{"formula": "K2CuTaSe4", "sg": "Fddd", "xc": "r2SCAN+rVV10", "net magnetic moment μ [μ_B/atom]": 0.00}
{"formula": "VMo2S4", "sg": "C2/m", "xc": "PBE", "ρ_calc [g/cc]": 5.44, "ΔE vs. competing phases [meV atom⁻¹]": 61, "energy of cohesion [eV per atom]": 5.11, "DOS at EF [per eV per atom]": 0.42}
{"formula": "PdRhF6", "sg": "R-3", "xc": "r2SCAN", "incompressibility [GPa]": 55}
{"formula": "(PI3)(P4O9)", "sg": "R3m", "xc": "r2SCAN+D4", "mean atomic volume [Å³ per atom]": 22.3}
{"formula": "chromous oxide", "sg": "C2", "case": "start: HSE06", "xc": "spin-polarised G₀W₀@HSE06", "energy of the lowest unoccupied d state relative to the CBM (G0W0 on HSE06) [eV]": 0.00}
{"formula": "KGaSiO4", "sg": "P63", "xc": "PBE", "ρ_calc [g/cc]": 3.09, "ΔE vs. competing phases [meV atom⁻¹]": -61, "energy of cohesion [eV per atom]": 5.26}
{"formula": "Ni4BP", "sg": "P21/m", "xc": "r2SCAN", "ρ_calc [g/cc]": 7.86, "ΔE vs. competing phases [meV atom⁻¹]": 30, "energy of cohesion [eV per atom]": 5.09, "DOS at EF [per eV per atom]": 0.21}
{"formula": "Cs2SnGeI6", "sg": "Fm-3m", "xc": "r2SCAN+rVV10", "net magnetic moment μ [μ_B/atom]": 0.00}
{"formula": "Bi2Se2ICl", "sg": "P21/m", "xc": "r2SCAN+D3", "mean atomic volume [Å³ per atom]": 31.4}
{"formula": "RbFeF3", "sg": "C2/c", "xc": "r2SCAN+U", "remark": "the magnetic order is undecided", "largest local moment [μ_B]": 3.42, "spontaneous magnetization [T]": 0.56, "energy change from FM to the most stable non-FM ordering [meV per magnetic atom]": 0.0, "expt.": "RbFeF3 (Pm-3m): ordered moment = 4.6 μB (for Fe); RbFeF3 (phase not stated): saturation moment per atom = 0.103 μB (1.46 K, weak spontaneous moment)"}
{"formula": "Ac2MgGeO6", "sg": "Fm-3m", "xc": "r2SCAN", "calculated VBM–CBM gap [eV]": 4.63}
{"formula": "TlCoMn3O8", "sg": "R3m", "xc": "HSE06", "calculated minimum direct band gap [eV]": 2.96}
{"formula": "Na2CuBP2", "sg": "Ibam", "xc": "HSE06", "calculated VBM–CBM gap [eV]": 1.12}
{"formula": "La2Mn2O2S3", "sg": "I-4m2", "case": "start: HSE06", "xc": "G₀W₀@HSE06", "QP energy gap Eg from HSE06-based G0W0 [eV]": 4.19, "G0W0/HSE06 lowest spin-allowed direct bandgap [eV]": 4.23, "spin splitting of the conduction band edge (HSE06+G0W0) [eV]": 0.00, "VBM spin splitting (G0W0, HSE06 starting point) [eV]": 0.00}
{"formula": "TaCo2IrH", "sg": "P4/mmm", "xc": "r2SCAN with spin-orbit coupling in second variation", "orbital moment mL of the most magnetic atom calculated with r²SCAN [μ_B]": 0.014}
{"formula": "AlSbO3", "sg": "P-31c", "xc": "r2SCAN+rVV10", "mean atomic volume [Å³ per atom]": 13.9}
{"formula": "Be3Ti5Ta2N9", "sg": "R3m", "xc": "PBE", "net magnetic moment μ [μ_B/atom]": 0.00}
{"formula": "NaFePdF6", "sg": "R3", "xc": "r2SCAN+U", "enthalpy of formation [eV per atom]": -2.26}
{"formula": "Br2·H2O", "sg": "Cmcm", "xc": "HSE06", "calculated VBM–CBM gap [eV]": 3.04}
{"formula": "RbTl5S3", "sg": "Cm", "xc": "r2SCAN+rVV10", "enthalpy of formation [eV per atom]": -0.57}
{"formula": "Mn3Co7Ni2Ge4", "sg": "R-3m", "xc": "r2SCAN", "largest local moment [μ_B]": 3.40, "spontaneous magnetization [T]": 1.27, "unsigned degree of spin polarisation at EF [%]": 21, "energy change from FM to the most stable non-FM ordering [meV per magnetic atom]": 70.8}
{"formula": "Li4Zr5S11", "sg": "R-3m", "xc": "the learned potential PET-MAD, at its own relaxed structure and not DFT's", "equilibrium volume predicted by a machine-learned interatomic potential [Å³ per atom]": 20.39, "MLFF-predicted E_form after MLFF relaxation [eV per atom]": -1.666, "ΔE_MLIP vs. competing phases (all phases MLIP-relaxed) [meV atom⁻¹]": 123}
{"formula": "MnCrI4", "sg": "P2/c", "xc": "r2SCAN+U", "ρ_calc [g/cc]": 4.74, "ΔE vs. competing phases [meV atom⁻¹]": 13}
{"formula": "HgAuSBr", "sg": "Pbcm", "xc": "r2SCAN+rVV10", "ρ_calc [g/cc]": 7.46, "ΔE vs. competing phases [meV atom⁻¹]": 56, "energy of cohesion [eV per atom]": 2.53}
{"formula": "indium oxide chloride", "sg": "C2/m", "xc": "HSEsol", "net magnetic moment μ [μ_B/atom]": 0.00}
{"formula": "LiZrSb", "sg": "P4/nmm", "xc": "r2SCAN", "net magnetic moment μ [μ_B/atom]": 0.00}
{"formula": "CsClF2", "sg": "Ibam", "xc": "r2SCAN", "net magnetic moment μ [μ_B/atom]": 0.00}
{"formula": "BAsS3", "sg": "P213", "xc": "r2SCAN", "enthalpy of formation [eV per atom]": -0.35}
{"formula": "CsAgCl2", "sg": "P4/mmm", "xc": "r2SCAN", "net magnetic moment μ [μ_B/atom]": 0.00}
{"formula": "Be3NbN3", "sg": "P63/mmc", "xc": "r2SCAN", "net magnetic moment μ [μ_B/atom]": 0.00}
{"formula": "calcium magnesium silicide", "sg": "Pnma", "xc": "LAK", "mean atomic volume [Å³ per atom]": 26.1, "expt.": "volume = 22.68 Å³/atom (100 K, diffraction)"}
{"formula": "CsPbBiF6", "sg": "P-1", "case": "nonmagnetic calculation", "xc": "r2SCAN", "mean atomic volume [Å³ per atom]": 19.2}